Calculated properties

| compound | space group | theory | V/N [Å^3/atom] | experimental value |
|---|---|---|---|---|
| monoclinic ZrNbO3N | P21, no. 4 | hybrid DFT (HSE06) | 11 | - |
| tetragonal Ba2Ti2O5 | P4/mmm, no. 123 | DFT (r2SCAN) | 14 | - |
| hexagonal Zr3V2Sn3 | P63/mcm, no. 193 | DFT (r2SCAN) | 20 | - |
| orthorhombic LiInS2 | Pna21, no. 33 | DFT (r2SCAN) | 23 | volume 22.43 Å³/atom (diffraction) |
| tetragonal Zr4AlC4O | I4/m, no. 87 | DFT (r2SCAN) | 12 | - |
| Ca3SnO2 | P63/mmc | DFT (r2SCAN) | 18 | - |
| orthorhombic ZnBe2S3 | Imm2, no. 44 | DFT (r2SCAN) | 16 | - |
| MnF2 | Pa-3 | DFT (r2SCAN) | 12 | MnF2 (P42/mnm): volume 13.10 Å³/atom (diffraction) |
| tetragonal Pb3Cu2O4 | P4/mnc, no. 128 | r²SCAN+U | 19 | - |
| orthorhombic Cs2CuSbSe4 | Fddd, no. 70 | DFT (r2SCAN) | 35 | - |
| rhombohedral NiPtRh2O6 | R3, no. 146 | r²SCAN+U | 11 | - |
| mitrofanovite Pt3Te4 | - | r²SCAN+D4 | 24 | volume 23.21 Å³/atom (diffraction) |